Computed values

| compound | space group | system | theory | V/N [Å3/atom] | experiment |
|---|---|---|---|---|---|
| rhombohedral Ti2Sc2N3 | No. 166 | without spin polarization | r2SCAN | 11.8 | - |
| MnCd5In | P1 | - | r2SCAN | 21.1 | - |
| orthorhombic HfThBi2O7 | No. 63 | - | PBEsol | 14.5 | - |
| tetragonal K2Si4O9 | No. 82 | - | r2SCAN | 17.4 | K2Si4O9 (P63/m): volume 12.00 Å³/atom (diffraction) |
| orthorhombic Sc4Si3Te | No. 63 | - | r2SCAN+rVV10 | 19.8 | - |
| tetragonal ordered Sr0.5Ca0.5O2 | No. 123 | - | r2SCAN | 13.0 | - |
| orthorhombic GaCaI3 | No. 62 | - | r2SCAN | 41.3 | - |
| rhombohedral Ga12TlAs13 | No. 146 | - | r2SCAN | 23.2 | - |
| monoclinic Ca2Li3PN4 | No. 12 | - | HSEsol | 10.7 | - |
| orthorhombic PdRa2HO2 | No. 71 | - | r2SCAN+rVV10 | 18.2 | - |
| triclinic SnZn4PbO4 | No. 1 | - | r2SCAN+rVV10 | 15.5 | - |
| CaZrGe | P4/nmm | - | PBEsol | 23.9 | - |